Q: What does DFT (LDA) give for ordered Zr₀.₅Hf₀.₂₅Ti₀.₂₅O₂ in P1 ((100) biaxial strain, ε = -0.5%)?
A: The mean atomic volume is 10.8 Å3/atom.

Q: What does SevenNet-l3i5 (machine-learned potential) give for PtNi₃GeSi₃ in Pm ([001] axis strained uniaxially by +3%)?
A: The mean atomic volume is 13.4 Å3/atom.

Task: estimate the Stillinger-Weber (force field) result for cubic gallium nitride ((001) biaxial strain, ε = +2%).
Answer: mean atomic volume 11.7 Å3/atom
In the lab, unstrained GaN (P63mc) shows a volume of 11.52 Å³/atom (diffraction).

Q: What does PET-OMat-S (machine-learned potential) give for Ta3MoO6 in R3?
A: The mean atomic volume is 11.7 Å3/atom.

Task: estimate the PET-MAD-S 1.6+D3(BJ) (machine-learned potential) result for ordered Ge₀.₂Si₀.₈C in P3m1 ((0001) biaxial strain, ε = +0.5%).
Answer: mean atomic volume 10.6 Å3/atom

Task: estimate the DFT-PBEsol result for Al3N2As in P3m1.
Answer: mean atomic volume 13.5 Å3/atom

Q: What does DFT-r2SCAN give for Ti₂IrCu in P2₁/m?
A: The mean atomic volume is 14.8 Å3/atom.

Q: What does DFT-PBEsol give for PtNi3SiGe3 in Pm (-2.4% biaxial strain in the (001) plane)?
A: The mean atomic volume is 13.3 Å3/atom.

Q: What does DFT (LDA) give for ZrTiO4 in Cmmm (-0.8% biaxial strain in the (100) plane)?
A: The mean atomic volume is 11.1 Å3/atom.

Q: What does DFT (LDA) give for zinc-blende cadmium oxide ((001) biaxial strain, ε = -1.5%)?
A: The mean atomic volume is 15.8 Å3/atom.
Experimentally, unstrained CdO (Fm-3m) has a volume of 12.94 Å³/atom (diffraction).

Q: What does DFT-PBE give for AuAgGa₂ in Fm-3m?
A: The mean atomic volume is 18.1 Å3/atom.

Q: What does non-SCC DFTB (tight binding) give for alpha-quartz SiO2 in P3121 (-1% biaxial strain in the (0001) plane)?
A: The mean atomic volume is 12.1 Å3/atom.
When unstrained SiO2 (P3221) is measured, the volume is 12.56 Å³/atom (diffraction).